Compound, Space group, System, Theory, Remark, Result, expt.
ordered PbS0.8Te0.2, #71, "neutral vacant S site (site 2 of 2), 30-atom cell", BEEF-vdW, -, theoretical largest gap near EF 0.245 eV; theoretical energy separation between the highest filled and lowest empty states 0.245 eV, -
chalcopyrite magnesium germanium phosphide, -, "Ag at the Mg position, 1 in 10", DFT (PBEsol), -, theoretical largest gap near EF 0.995 eV; theoretical energy separation between the highest filled and lowest empty states 0.000 eV, "undoped MgGeP2 (sphalerite, F-43m): band gap 2.0 eV"
Na2SnBr4, #65, "Pb at the Sn position, 1 in 4", HSE06 hybrid DFT, -, theoretical largest gap near EF 3.404 eV; theoretical energy separation between the highest filled and lowest empty states 3.404 eV, -
Pb6SSe3Te2, #12, -, mBJ, -, theoretical largest gap near EF 1.024 eV; theoretical energy separation between the highest filled and lowest empty states 1.024 eV, -
RbZnP, P-6m2, "Se substituting for P, 1 in 12", HLE16, -, theoretical largest gap near EF 1.796 eV; theoretical energy separation between the highest filled and lowest empty states 0.000 eV, -
Cd3B2O6, #2, "neutral vacant Cd site (site 3 of 3), 44-atom cell", HSE06 hybrid DFT, -, theoretical largest gap near EF 2.442 eV; theoretical energy separation between the highest filled and lowest empty states 0.103 eV; total spin moment ms of the cell 2 μ_B; max. atomic spin moment ms 0.472 μ_B, -
Ge4MgSb15Te28, #156, -, HSE06 hybrid DFT, -, theoretical largest gap near EF 0.566 eV; theoretical energy separation between the highest filled and lowest empty states 0.000 eV, -
Sc4Al3N7, Cm, "neutral N vacancy (site 5 of 7), 42-atom cell", DFT (PBEsol), doubtful, theoretical largest gap near EF 0.277 eV, -
Rb2AgAuH6, #139, -, r2SCAN meta-GGA, -, theoretical largest gap near EF 2.259 eV; theoretical energy separation between the highest filled and lowest empty states 2.259 eV, -
alpha-cesium tetraiodocadmate, -, "neutral vacant I site (5-fold site), 28-atom cell", SCAN+rVV10, -, theoretical largest gap near EF 2.341 eV; theoretical energy separation between the highest filled and lowest empty states 0.413 eV, -
stannite Cu2HgSiTe4, #121, -, HSE06 hybrid DFT, -, theoretical largest gap near EF 0.822 eV; theoretical energy separation between the highest filled and lowest empty states 0.822 eV, -
KAgO2, #47, "neutral vacant Ag site, 32-atom cell", DFT (PBEsol), -, theoretical largest gap near EF 0.479 eV; theoretical energy separation between the highest filled and lowest empty states 0.000 eV, -
RbNaTeBr6, #149, "neutral O interstitial, 27-atom cell", DFT (PBEsol), -, theoretical largest gap near EF 1.915 eV; theoretical energy separation between the highest filled and lowest empty states 1.915 eV, -
FeSeS, #14, "neutral S self-interstitial, 24-atom cell", HSE06 hybrid DFT, -, theoretical largest gap near EF 1.519 eV; theoretical energy separation between the highest filled and lowest empty states 1.519 eV, -
wolframite-type nickel molybdate, -, -, r2SCANh, not the ground state, theoretical largest gap near EF 2.612 eV; theoretical energy separation between the highest filled and lowest empty states 2.612 eV; max. atomic spin moment ms 1.717 μ_B, "band gap 1.7 eV (polycrystal, 295 K, optical reflectance edge); NiMoO4 (C2/m): ordered moment 1.45 μB (for Ni, 1.5 K, neutron powder diffraction)"
potassium tribromide, #166, -, HSE06 hybrid DFT, -, theoretical largest gap near EF 3.224 eV; theoretical energy separation between the highest filled and lowest empty states 3.224 eV, -
KCaAs, P4/nmm, "neutral K vacancy, 24-atom cell", r2SCAN meta-GGA, -, theoretical largest gap near EF 1.732 eV; theoretical energy separation between the highest filled and lowest empty states 0.000 eV, -
ordered PbS0.625Se0.125Te0.25, #10, "neutral Te on the S site (site 3 of 3), 32-atom cell", DD-RSH-CAM, -, theoretical largest gap near EF 0.339 eV; theoretical energy separation between the highest filled and lowest empty states 0.339 eV, -
BeZn7Te8, #38, "Sb at the Te position (site 3 of 4), 6.25% Sb", HSE06 hybrid DFT, -, theoretical largest gap near EF 1.968 eV; theoretical energy separation between the highest filled and lowest empty states 0.000 eV, -
ordered Sc0.5In0.25Al0.25N, #160, "C at the N position (next to 3 Al and 3 In), 1 in 16", r2SCAN meta-GGA, "doubtful: the moment doesn't fit the electron count, so bands are partly filled on this k-mesh", theoretical largest gap near EF 0.835 eV; theoretical energy separation between the highest filled and lowest empty states 0.000 eV, -
K2HgTe2, Ibam, "Bi substituting for Te, 1 in 12", HSE06 hybrid DFT, -, theoretical largest gap near EF 0.930 eV; theoretical energy separation between the highest filled and lowest empty states 0.930 eV; total spin moment ms of the cell 1 μ_B; max. atomic spin moment ms 0.398 μ_B, -
gahnite (zinc aluminate), -, "Te at the Zn position, 1 in 8", DD-RSH-CAM, -, theoretical largest gap near EF 4.460 eV; theoretical energy separation between the highest filled and lowest empty states 4.460 eV, -
HgZn4S4Se, R3m, "Ga substituting for Hg, 1 in 4", HSE06 hybrid DFT, "doubtful: the k-mesh, or the interpolation on it, may be too coarse", theoretical largest gap near EF 1.826 eV; total spin moment ms of the cell 0.500 μ_B; max. atomic spin moment ms 0.098 μ_B, -
YScO4, #8, "Ca at the Y position, 1 in 4", DFT (PBEsol), -, theoretical largest gap near EF 3.463 eV; theoretical energy separation between the highest filled and lowest empty states 0.000 eV, -
chalcopyrite zinc tin antimonide, -, "Ge at the Sn position, 1 in 10", HSE06 hybrid DFT, -, theoretical largest gap near EF 0.568 eV; theoretical energy separation between the highest filled and lowest empty states 0.568 eV, "undoped ZnSnSb2 (chalcopyrite, I-42d): band gap 0.4 eV"
NaSnGaF6, #149, "neutral Cu interstitial, 27-atom cell", HSE06 hybrid DFT, -, theoretical largest gap near EF 2.253 eV; theoretical energy separation between the highest filled and lowest empty states 2.253 eV; total spin moment ms of the cell 1 μ_B; max. atomic spin moment ms 0.492 μ_B, -
ZrSn2S4Se2, #12, "Te at the Se position, 1 in 12", HSE06+D3(BJ), -, theoretical largest gap near EF 1.038 eV; theoretical energy separation between the highest filled and lowest empty states 1.038 eV, -
LiScPdSn, #216, "neutral vacant Sc site, 32-atom cell", DFT (PBEsol), -, theoretical largest gap near EF 0.258 eV; theoretical energy separation between the highest filled and lowest empty states 0.000 eV, -
YScIn2N4, #99, "Si at the In position (site 1 of 2), 1 in 8", HSE06 hybrid DFT, -, theoretical largest gap near EF 1.301 eV; theoretical energy separation between the highest filled and lowest empty states 0.000 eV, -
GaAl2As3, #186, -, HISS, -, theoretical largest gap near EF 2.172 eV; theoretical energy separation between the highest filled and lowest empty states 2.172 eV, -
ordered W0.8Mo0.2S1.4Se0.6, #8, "neutral Mo on the W site (site 2 of 4), 30-atom cell", HISS, -, theoretical largest gap near EF 1.673 eV; theoretical energy separation between the highest filled and lowest empty states 1.673 eV, -
SrNbNO2, #99, -, HSE06 hybrid DFT, -, theoretical largest gap near EF 3.001 eV; theoretical energy separation between the highest filled and lowest empty states 3.001 eV, "SrNbNO2 (alloy, I4/mcm): band gap 1.9 eV (optical absorption edge)"